{"compound": "Fe14ZnGe", "space_group": "#65", "method": "DFT-r2SCAN", "cell volume per atom [Å^3/atom]": 12}
{"compound": "Cs3AgSe2", "space_group": "#167", "method": "r²SCAN+rVV10", "cell volume per atom [Å^3/atom]": 44}
{"compound": "Nb5V5Si6", "space_group": "Pm", "method": "DFT-r2SCAN", "cell volume per atom [Å^3/atom]": 14}
{"compound": "C26H16N6", "space_group": "#2", "method": "r²SCAN+rVV10", "cell volume per atom [Å^3/atom]": 10, "observed": "volume 11.52 Å³/atom (299 K, diffraction)"}